DFT results

Crystal  Space group  System  Theory  Remark  Result  observed
AlCuNb2  Pmmm, #47  -1% isotropic strain within the (001) plane  WC  -  density of states within about 0.2 eV of the Fermi level 0.625 states/eV per atom; mean Fermi velocity 3.920 10⁵ m/s; energy relative to the unstrained cell 2.058 meV/atom; mean in-plane stress, positive in tension -2.337 GPa  -
Co3Ge4Ni  R3, #146  under biaxial strain of +1.6% in the (0001) plane, other dimensions fixed  PBEsol  -  energy relative to the unstrained cell 7.380 meV/atom; mean in-plane stress, positive in tension 5.809 GPa  -
ReSTe  -  atomically thin sheet, at the lattice parameters of NbSTe  PBE  -  density of states within about 0.2 eV of the Fermi level 0.878 states/eV per atom; spin polarisation near the Fermi level 8.35 %  -
C2Hf3N2Zr  I4/mmm, #139  -1.5% isotropic strain within the (001) plane  r²SCAN  -  lattice constant a 4.524 Å; lattice constant c 9.235 Å; density 11.93 g/cm³; mean distance to the nearest neighbour 2.262 Å; shortest distance from C to its first shell of neighbours 2.262 Å; longest distance from C to its first shell of neighbours 2.334 Å  -
AlZn  Pmma, #51  -  BLYP  doubtful: it relaxed to a cell whose proportions differ from the given one's by over 8%  volume 17.4 Å³/atom  -
AlGaN2  R3m, #160  -  RPBE  -  theoretical band gap 2.63 eV  -
MoNbP3Ta  Amm2, #38  uniaxial strain ε = -2% along [100]  r²SCAN  -  lattice constant a 6.400 Å; lattice constant b 3.317 Å; lattice constant c 17.30 Å; density 8.368 g/cm³; mean distance to the nearest neighbour 2.482 Å; shortest distance from Nb to its first shell of neighbours 2.508 Å  -
PtS2Se2W  -  atomically thin sheet  PBEsol  -  mean distance to the nearest neighbour 2.440 Å; height between the outermost atoms 2.941 Å; lattice constant a 3.403 Å; lattice constant b 6.349 Å; mean distance from the W site to its 6 nearest neighbours 2.452 Å  -
Ta5O12  C2  -  CHGNet 0.3.0 (machine-learned potential)  doubtful: it relaxed to a cell whose proportions differ from the given one's by over 8%  lowest optical phonon at the zone centre (negative if imaginary) 52.48 cm⁻¹  -
MoO7Sr3Ti  I4mm, #107  uniaxial strain ε = +1.6% along [100]  PBEsol  -  theoretical band gap 0.00 eV  -
cadmium selenide  Fm-3m, #225  -  LDA  -  mean Fermi velocity 4.506 10⁵ m/s  -
Ag2HgSnSe4  I-42m  -  PBEsol  without LO-TO splitting  top optical phonon 220 cm-1  -
C4Ta3Zr  C2/m, #12  +1% isotropic strain within the (001) plane  PBE  -  density of states within about 0.4 eV of the Fermi level 0.295 states/eV per atom  -
Br6Ca2Pb  P-3m1, #164  -  PBE  -  lowest optical phonon at the zone centre (negative if imaginary) 35.01 cm⁻¹  -
rock-salt germanium selenide  -  -  HSE06  -  theoretical band gap 0.20 eV  GeSe (Pnma): band gap 1.13 eV (single crystal, room-temperature absorption)
Ruddlesden-Popper O4Sr2Zr  -  pressure: 4 GPa  rigid-ion Morse (force field)  -  shear modulus (Hill average) 65.44 GPa; Young's modulus (Hill average) 170.2 GPa; elastic constant C11 338.6 GPa; elastic constant C12 55.29 GPa; elastic constant C13 64.25 GPa; elastic constant C33 244.0 GPa  -
MnSeO4  Cmcm  no spin  r2SCAN0  -  theoretical band gap 0.00 eV  -
AlIn2N3  P3m1, #156  under biaxial strain of +2% in the (0001) plane, other dimensions fixed  HSE06@PBE  -  theoretical band gap 1.14 eV  -
NiRu  R-3m, #166  -  PBE  -  energy of formation 0.17 eV/atom  -
Al3As2P  P3m1, #156  -  GFN1-xTB (tight binding)  -  shear modulus (Hill average) 31.05 GPa; Young's modulus (Hill average) 80.88 GPa; elastic constant C11 117.8 GPa; elastic constant C12 47.85 GPa; elastic constant C13 39.34 GPa; elastic constant C33 126.0 GPa  -
Ni2MgGe  Fm-3m  -  PBEsol  -  lowest optical phonon at the zone centre (negative if imaginary) 138.9 cm⁻¹  -
La2O10Tl2V3  I4/mmm, #139  -  PBE+U  -  theoretical gap between filled and empty bands at the mesh's k-points, which can be wider than the band gap (0 if under 0.1 eV) 0.98 eV  -
Si8TaTi6Zr  Pmm2, #25  -  r²SCAN  -  volume 15.1 Å³/atom  -
sodium hydroxide  Pbcm, #57  -  PBEsol+D3  -  energy of formation -1.50 eV/atom  NaOH (Cmcm): formation enthalpy -425.8 kJ/mol (298 K)
gallium(III) telluride  -  atomically thin sheet, at the lattice parameters of In2Te3  PBEsol  -  mean distance to the nearest neighbour 2.811 Å; height between the outermost atoms 6.338 Å; mean distance from the Ga site to its 6 nearest neighbours 2.898 Å  -
GaAlCO  P3m1  +2.4% uniaxial strain along [0001]  MACE-MPA-0 (machine-learned potential)  doubtful: it relaxed to a cell whose proportions differ from the given one's by over 8%  lowest optical phonon at the zone centre (negative if imaginary) 125.1 cm⁻¹  -
Mn3Sn  P6_3/mmc, #194  -  PBE  -  largest spin moment on one atom 1.816 μB  ordered moment 3 μB (for Mn, by neutron diffraction)
Cs3Sr  Pm-3m, #221  -  PBEsol  -  energy of formation 0.13 eV/atom  -
TiSiC2  P3m1  -  HSE06  -  theoretical band gap 1.89 eV  -
AuCo2FeNi4  Pmm2, #25  -1% isotropic strain within the (100) plane  MACE-MPA-0 (machine-learned potential)  -  energy relative to the unstrained cell 1.914 meV/atom; mean in-plane stress, positive in tension -2.614 GPa  -
tungsten trisulfide  Pm-3m, #221  -  RPBE  -  bulk modulus 92 GPa  -
PtS4Sn  P3m1, #156  -  PBE+D3(BJ)  -  volume 20.5 Å³/atom  -